Within DFT-PBEsol, KO3Br [R3m, #160] is found to have a calculated smallest direct gap of 3.511 eV.

xenotime YPO4 was studied in rSCAN, where its hole mass (harmonic mean over directions) equals 2.760 m_e.

Within GW (G0W0@PBEsol), PbF2 [Fm-3m] (at 20 GPa) is found to have a calculated smallest direct gap of 6.535 eV. As measured, PbF2 (CaF2 type, Fm-3m) at ambient pressure has a band gap of 5.0 eV (approximate).

K2MgC2O6 [R-3m, #166] was studied in HSE06@PBE, where its calculated band gap equals 6.24 eV.

Na2HgO2 [I4/mmm, #139] was studied in DFT-PBEsol, where its calculated smallest direct gap equals 1.823 eV.

cubic Mg2Sn (under biaxial strain of +3% in the (001) plane) was studied in optB88-vdW, where its density of states within about 0.2 eV of the Fermi level equals 0.098 states/eV per atom, its energy relative to the unstrained cell equals 11.41 meV/atom and its mean in-plane stress, positive in tension equals 2.123 GPa.

Within r2SCAN+D4, fluorite-type SiO2 [Fm-3m] is found to have a calculated band gap of 2.67 eV. Experimentally, SiO2 (phase not stated) has a band gap of 9.0 eV (indirect).

CaMgSi2O6 [R-3, #148] was studied in DFT-PBE, where its volume equals 11.5 Å³ per atom. In the lab, CaMgSi2O6 (C2/c) shows a volume of 10.97 Å³/atom (diffraction).

Within DFT-PBEsol, cubic ZnS (+2.4% biaxial strain parallel to (001), zero out-of-plane strain) (remark: doubtful) is found to have a mean in-plane stress, positive in tension of 3.545 GPa.

LiYS2 [R-3m, #166] was studied in PET-OMAD-S (machine-learned potential), where its shear modulus (Hill average) equals 31.16 GPa, its Young's modulus (Hill average) equals 77.70 GPa, its elastic constant C11 equals 115.1 GPa, its elastic constant C12 equals 32.06 GPa, its elastic constant C13 equals 25.06 GPa and its elastic constant C33 equals 76.23 GPa.

wurtzite SiGe [P63mc] (-2.4% biaxial strain in the (0001) plane, other dimensions held) was studied in GLLB-SC, where its hole mass (harmonic mean over directions) equals 0.210 m_e.

Within DFT-r2SCAN, RhPtAgAl3 [P4mm, #99] (using the RhPtNiAl3 cell parameters) is found to have a calculated band gap of 0.00 eV.